optB88-vdW run on beta-Nb2C (P-31m, no. 162) finished: density of electronic states g(E) within roughly 0.4 eV on either side of the Fermi level = 0.505 states/eV per atom
GGA-PBEsol run on Ni2BaAs2(001) (C2/m, no. 12), 11.9 Å thick (remark: doubtful: it includes the strain energy of another functional's geometry) finished: surface energy γ = 0.77 J/m2
PET-OMat-S (machine-learned potential) run on ScH2Cl (P6/mmm, no. 191) finished: mean atomic volume = 13.6 Å^3/atom
PET-OMat-S (machine-learned potential) run on In3AgCu2Ni6 (P-6m2, no. 187) finished: Debye temperature from elastic wave velocities = 297.5 K
GGA-PBE run on SnPtTe4 (P2/m), neutral Te-on-Pt antisite, 24-atom cell finished: density of electronic states g(E) within roughly 0.4 eV on either side of the Fermi level = 0.416 states/eV per atom
GGA-PBE run on Bi2Sb2Se3Te3, I-for-Te substitution (site 2 of 3) in a sheet, 1 out of 6 (remark: doubtful) finished: total spin magnetic moment of the cell = 0.217 μB, largest local magnetic moment (spin contribution) = 0.011 μB
HSE06@PBE run on rock-salt CsCl (Fm-3m), (001) surface, 13.8 Å film finished: calculated E_gap = 5.94 eV; vs expt.: bulk CsCl (Pm-3m): band gap 8.3 eV
r²SCAN+rVV10 run on VTa2C3(010) (C2/c, no. 15), 13.9 Å thick finished: work function Φ = 4.21 eV